DFT results

We ran vdW-DF-C09 on monoclinic MgO3Zn2 in No. 8 and found that its calculated E_g is 1.6 eV. Experimentally, MgO3Zn2 (alloy, P63mc) has a band gap of 3.99 eV (film, optical transmission).